cubic LaAlO3 (Pm-3m): calculated and measured properties

Volume. Calculations give 10.74 Å³/atom with OFR2, 10.81 Å³/atom with WC, 10.67 Å³/atom with PBEsol+D3, 10.77 Å³/atom with r²SCAN+D3(BJ), 10.9 Å³/atom with PBE+D3(BJ), 10.8 Å³/atom with r²SCANh, 10.89 Å³/atom with optB86b-vdW, 11.1 Å³/atom with MACE-MPA-0 (machine-learned potential), 11.28 Å³/atom with RPBE, 10.5 Å³/atom with DFT (LDA), 10.53 Å³/atom with LDA+U, 10.77 Å³/atom with DFT-HSE06, 10.73 Å³/atom with DFT-PBEsol and 10.86 Å³/atom with DFT-r2SCAN. Measurements give 11.11 Å³/atom (diffraction) and 11.08 Å³/atom (diffraction).

Lattice constant a. Calculations give 3.776 Å with DFT-HSE06, 3.744 Å with DFT (LDA), 3.784 Å with DFT-r2SCAN, 3.812 Å with DFT-PBE and 3.771 Å with DFT-PBEsol. In the lab it is 3.792 Å (cubic, cubic cell), 3.778 Å (perovskite) and 3.79 Å (E2_1 (perovskite type), listed as cubic, diffraction).